{"formula": "Co3PtGe2", "sg": "P4mm, tetragonal", "xc": "PBEsol", "volume [Å³/atom]": 13}
{"formula": "CuV", "sg": "Pm-3m, cubic", "xc": "HISS", "volume [Å³/atom]": 13}
{"formula": "KHO", "sg": "Cmc2_1, orthorhombic", "observed": "KHO (P21/c): volume 14.04 Å³/atom (diffraction)", "xc": "PET-MAD-S 1.6 (machine-learned potential)", "volume [Å³/atom]": 14}
{"formula": "AuTeH", "sg": "P-1", "xc": "r²SCAN+D3(BJ)", "volume [Å³/atom]": 24}